formula	symmetry	case	method	remark	result	experimental value
orthorhombic LaAg2	Imma	-	DFT-PBEsol	-	longest distance from La to its first shell of neighbours 3.630 Å	-
PbFe2TiO6	R3	on the lattice of PbFe2SnO6	HSE03	-	magnetic moment 0.00 μB per atom	-
monoclinic Ti3CrCN3	Cm	-3% uniaxial strain parallel to [001]	DFT (r2SCAN)	-	volume 9.3 Å³ per atom	-
rhombohedral Al4PAs3	R3m	constrained to the Ga4PAs3 lattice	PET-OMat-S+D3(BJ) (machine-learned potential)	without LO-TO splitting	highest zone-center phonon 438 cm⁻¹	-
cubic Cd3In	Pm-3m	-	DFT-PBEsol	-	lattice constant a 4.446 Å; density 8.540 g/cm³; mean distance to the nearest neighbour 3.144 Å	-
tetragonal Ti2AgCu	P4mm	(001)-plane biaxial strain: +1.5%	DFT-PBE	-	density of states at the Fermi level 0.619 states/eV per atom; mean Fermi velocity 3.565 10⁵ m/s; energy relative to the unstrained cell 2.995 meV/atom; mean in-plane stress, positive in tension 1.956 GPa	-
rhombohedral BaTiO3	R3m	-	DFT-PBEsol	-	calculated smallest direct gap 2.544 eV	BaTiO3 (P4mm): smallest direct gap 3.05 eV (298 K, optical absorption)
monoclinic TiZrTaNbS8	P2/m	-	PBE+D3(BJ)	-	formation energy -1.32 eV per atom	-
SrPdZnGe2	I-4m2	+1.5% uniaxial strain along [100]	DFT-PBEsol	-	calculated band gap 0.00 eV	-
orthorhombic RbVFeO6	Imma	-	PET-OMat-S (machine-learned potential)	-	lowest optical phonon at the zone centre (negative if imaginary) -215.0 cm⁻¹	-
trigonal ZrPtSe4	P-3m1	-	PBE+D3(BJ)	-	density 7.497 g/cm³; mean distance to the nearest neighbour 2.602 Å; lattice constant a 3.729 Å; lattice constant c 11.07 Å; mean distance from the Zr site to its 6 nearest neighbours 2.689 Å	-
tetragonal lanthanum aluminate	I4/mcm	-	MACE-MPA-0 (machine-learned potential)	-	volume 11.2 Å³ per atom	LaAlO3 (Pm-3m): volume 11.08 Å³/atom (diffraction)